Formula & Symmetry & System & Functional & Remark & net spin moment [μB per atom] & measured \\
\hline
MnW$_2$S$_4$Se$_2$ & P3m1 & - & optB88-vdW & not the ground state & 0.11 & - \\
MoBaF$_6$ & R$\bar{3}$m & - & WC & - & 0.25 & - \\
MoCu$_2$Br$_6$ & R$\bar{3}$ & (0001) in-plane biaxial strain of +2.4% & optB86b-vdW & - & 0.22 & - \\
Gd$_6$TeO$_{12}$ & R$\bar{3}$ & - & hybrid DFT (HSE06) & - & 2.21 & - \\
Co$_8$Pd & I4/mmm & - & optB88-vdW & - & 1.50 & - \\
MnSr$_2$O$_2$Cl$_2$ & I4/mmm & under uniaxial strain of +1.6% in the [001] direction, other dimensions fixed & DFT (PBEsol) & - & 0.60 & - \\
CoSrF$_6$ & R$\bar{3}$m & - & DFT (PBEsol) & - & 0.12 & - \\
PdPtMn$_2$ & P4/mmm & - & r2SCAN+rVV10 & not the ground state & 2.29 & - \\
FeCN2 & R-3m & on the lattice of MnCN2 & r2SCAN+rVV10 & - & 0.00 & - \\
rhombohedral FeBiO$_3$ & - & (10$\bar{1}$0) in-plane biaxial strain of +2% & r2SCAN+rVV10 & - & 0.00 & FeBiO3 (perovskite): saturation moment per atom = 0.01 μB (in a saturating field, 5 K, weak ferromagnetism of canted antiferromagnet, epitaxial film, SQUID magnetometry) \\
NiFeZr$_4$ & P4/mmm & - & DFT (PBEsol) & - & 0.10 & - \\
NiCo$_3$AgNb & R3m & - & hybrid DFT (HSE06) & doubtful: the cells may be in different spin or electronic states, so their differences needn't come from the stated change & 0.88 & - \\
SnCoCl$_6$ & R$\bar{3}$ & - & DFT (PBEsol) & - & 0.38 & - \\
SnAl$_2$Mn$_3$ & P$\bar{3}$m1 & - & DFT (r2SCAN) & - & 1.61 & - \\
TlMoOCl$_4$ & C2 & - & PBEsol+SOC & - & 0.14 & - \\
CoY & Cmcm & cell parameters taken from YGe & DFT-LDA & - & 0.19 & CoY (amorphous): saturation moment per atom = 0.3 μB (film, 4.2 K) \\
Cd1 Co1 S2 & P-4m2, No. 115 & - & hybrid DFT (HSE06) & not the ground state & 0.75 & - \\
FeZrBa$_2$O$_6$ & Fm$\bar{3}$m & - & optB86b-vdW+SOC & - & 0.20 & - \\
SnCo & P2$_1$/m & cell parameters taken from AuSn & r2SCAN+rVV10 & - & 0.87 & - \\
ZnMnSr$_2$O$_2$Te$_2$ & Cm & - & r2SCANh & - & 0.00 & - \\
TiFe2Co2Au & Imm2 & - & PBEsol+SOC & doubtful & 1.07 & - \\
Ni$_3$Fe$_2$ & I4/mmm & - & AM05 & - & 1.42 & Fe0.4Ni0.6 (alloy, Fm-3m): saturation moment per atom = 1.45 μB \\
antiperovskite Mn4N & Pm-3m & - & DFT (PBEsol) & - & 0.31 & saturation moment per atom = 0.228 μB (ε, 77 K, magnetic measurement) \\
ZrV$_4$S$_5$Se$_5$ & P3m1 & - & DFT-LDA & - & 0.22 & - \\
RuAg$_2$Br$_6$ & Fm$\bar{3}$m & cell parameters taken from K$_2$RuBr$_6$ & DFT (r2SCAN) & - & 0.22 & - \\
inverse Heusler GaNiCo$_2$ & - & - & hybrid DFT (HSE06) & - & 1.07 & - \\
RuPdF$_6$ & R$\bar{3}$ & - & AM05 & doubtful: a missing or small moment may come from starting with too little spin, or none & 0.19 & - \\
L10 NiFe & P4/mmm & +1% biaxial strain in the (110) plane & DFT (PBEsol) & - & 1.60 & unstrained NiFe (alloy, Fm-3m): saturation moment per atom = 1.64 μB (magnetic induction) \\
Sc$_{2}$TiInO & P4/mmm & on the lattice of Sc2TiAlO & DFT (PBEsol) & - & 0.03 & - \\
Ti$_2$Nb$_2$CN$_3$ & Pm & cell parameters taken from Nb$_2$W$_2$CN$_3$ & r2SCAN+D3(BJ)-ATM & - & 0.26 & - \\
AlNiFeTi & F$\bar{4}$3m & (001) in-plane biaxial strain of +3% & hybrid DFT (HSE06) & doubtful & 0.25 & - \\
CsFeF6 & R-3m & on the lattice of FrFeF6 & hybrid DFT (HSE06) & - & 0.38 & - \\